Simulation summary

Experimentally, ZnF2 (P42/mnm) has a volume of 11.56 Å³/atom (diffraction). According to rev-vdW-DF2, rutile ZnF2 [P42/mnm] has a mean atomic volume of 11.9 Å³ per atom.